Simulation summary

When kesterite CZGS (I-4, tetragonal) is calculated with DD-r2SCANH, the computed max. energy gap near EF is 1.997 eV and the computed E_gap (HOMO-LUMO) is 1.997 eV. As measured, it has a band gap of 2.25 eV (single crystal, spectroscopic ellipsometry at room temperature).
When RuPd3Si3Ge (Pm, monoclinic) is calculated with DFT-r2SCAN, the average volume per atom is 14.7 A^3/atom.